r²SCAN gives Ca₃Ni₄Ge₂ in C2/m a bulk modulus of 77 GPa. r²SCAN predicts that La₂NiPdP₂ in P6̄m2 has a bulk modulus of 111 GPa. r2SCAN+U predicts that Ag2MgMnO4 in P2/m has a bulk modulus of 143 GPa. r²SCAN predicts that magnesium ditantalate in P321 has a bulk modulus of 208 GPa. In the lab, MgTa2O6 (P42/mnm) shows a bulk modulus of 205.8 GPa (powder, high-pressure synchrotron X-ray diffraction). r²SCAN predicts that Ti₂₀Si₁₂C in P2/m has a bulk modulus of 154 GPa. r²SCAN predicts that TiV₆W in Amm2 has a bulk modulus of 157 GPa. r²SCAN predicts that eta-trimanganese dinitride has a bulk modulus of 138 GPa. r²SCAN predicts that Ca₂CuGe₂ in C2/m has a bulk modulus of 61 GPa.